We ran r2SCAN on Mg2AgSb (Fm-3m) and found that its lowest zone-centre optic mode frequency (negative when imaginary) is 65.47 cm-1.
When Ru₃IrNi₂ (P3m1) is calculated with PBEsol, the lowest zone-centre optic mode frequency (negative when imaginary) is 77.36 cm-1.
When BeSe (P4/nmm) ([100] axis strained uniaxially by +1%) is calculated with LDA, the lowest zone-centre optic mode frequency (negative when imaginary) is 130.3 cm-1.
When NaHgSbSe₄ (I-4) is calculated with MACE-MPA-0 (machine-learned potential) (remark: doubtful: it relaxed to a cell whose proportions differ from the given one's by over 8%), the lowest zone-centre optic mode frequency (negative when imaginary) is 26.38 cm-1.
When HT-LiCoO₂ ([1-100] axis strained uniaxially by +3.6%) is calculated with r2SCAN, the lowest zone-centre optic mode frequency (negative when imaginary) is 199.1 cm-1, the average κL at 300 K is 24.72 W/m-K, the in-plane (⊥ c) lattice thermal conductivity at 300 K is 33.56 W/m-K, the lattice thermal conductivity in the c direction at 300 K is 7.038 W/m-K and the average lattice thermal conductivity of the isotopically pure crystal at 300 K is 25.21 W/m-K. In the lab, unstrained LiCoO2 (R-3m) shows a thermal conductivity of 4 W/(m K) (polycrystal, 280 K, steady-state).
We ran PBEsol on BaSrZnAs2 (Cmc21) and found that its lowest zone-centre optic mode frequency (negative when imaginary) is 59.45 cm-1, its average κL at 300 K is 1.653 W/m-K and its average lattice thermal conductivity of the isotopically pure crystal at 300 K is 1.658 W/m-K.
We ran PET-OMat-S (machine-learned potential) on Cu3Au-type Ni₃Mn and found that its lowest zone-centre optic mode frequency (negative when imaginary) is 211.1 cm-1.
When Sc₂YGaN₄ (R3m) is calculated with r²SCAN+D3(BJ), the lowest zone-centre optic mode frequency (negative when imaginary) is 93.92 cm-1, the ⟨ε∞⟩ is 8.837 and the polarization-averaged long-wavelength refractive index is 2.973.